First-principles data

With r2SCAN+rVV10, we obtain for antifluorite Mg<sub>2</sub>Sn (Fm-3m) a shear modulus (isotropic average) of 36.9 GPa, an isotropic modulus of elasticity E of 87.8 GPa, a Poisson's ratio (polycrystalline average) of 0.190, a c<sub>11</sub> of 89.7 GPa, a c<sub>12</sub> of 25.8 GPa and a c<sub>13</sub> of 25.8 GPa. Experiment gives it a shear modulus of 34.2 GPa (single crystal, isotropic average of measured single-crystal elastic constants), a C11 of 82.4 GPa (sound velocities) and a C12 of 20.8 GPa (300 K).